Simulation summary

When BAs in F-43m (on the lattice of BP) is calculated with hybrid DFT (HSE06), the calculated E_gap is 1.69 eV. In the lab, unstrained BAs (zincblende, F-43m) shows a band gap of 1.82 eV.
When WMoS4 (tungsten molybdenum sulfide) in P-6m2 (+3% biaxial strain in (0001), no Poisson relaxation) is calculated with optB88-vdW, the calculated E_gap is 0.43 eV. When unstrained WMoS4 (alloy, P63/mmc) is measured, the band gap is 1.4 eV (photoluminescence at ambient conditions).
We ran DFT (PBEsol) on CuGaI4 (copper gallium iodide) in I-4 (+0.75% biaxial strain parallel to (001)) and found that its calculated E_gap is 1.69 eV.
We ran DFT (PBEsol) on CdCsClI2 in Pmmm (using the CsPbClI2 cell parameters) and found that its calculated E_gap is 1.37 eV.
We ran DFT (PBEsol) on tetragonal hafnium oxide and found that its calculated E_gap is 4.57 eV. Measurements on HfO2 (phase not stated) find a band gap of 5.9 eV.
When Ba2ZrTiO6 (barium zirconium titanium oxide) in P4/mmm (P = 4 GPa) is calculated with HSE03, the calculated E_gap is 3.61 eV. Experimentally, Ba2ZrTiO6 (alloy, Pm-3m) at ambient pressure has a band gap of 3.3 eV (diffuse reflectance).
We ran DFT (PBEsol) on Pb3Se2Te in P-3m1 (+1.5% biaxial strain parallel to (0001)) and found that its calculated E_gap is 0.23 eV.
We ran GW (G₀W₀@PBE) on ZnCdSeTe in Pmm2 and found that its calculated E_gap is 1.07 eV.
When Sn4S7Se in R3m (+3.6% biaxial strain parallel to (0001)) is calculated with rSCAN, the calculated E_gap is 1.05 eV.
When TaNbO5 (tantalum niobium oxide) in Pm is calculated with HSE06@PBE, the calculated E_gap is 3.60 eV.
We ran DFT-LDA on PbSiO3 in R32 and found that its calculated E_gap is 0.78 eV.
We ran B3PW91 on yttrium nitride in P-6m2 and found that its calculated E_gap is 1.15 eV. In experiments on YN (Fm-3m), the band gap is 1.5 eV.
We ran optB86b-vdW on Li2TaNbO6 in R3 (+1.5% biaxial strain in the (0001) plane) and found that its calculated E_gap is 3.47 eV.
When the Mn-Au compound MnAu in Pm-3m (using the MnHg cell parameters) is calculated with DFT (r2SCAN), the calculated E_gap is 0.00 eV. As measured, unstrained MnAu (phase not stated) has a band gap of 0 eV (metallic, no gap).
When mercurous sulfate in P2/c (-1% biaxial strain parallel to (001)) is calculated with r2SCAN+D3(BJ), the calculated E_gap is 2.38 eV.
When Ge2SiN4 in P2_1/m (+0.75% biaxial strain parallel to (001)) is calculated with PBE0@PBE, the calculated E_gap is 5.05 eV.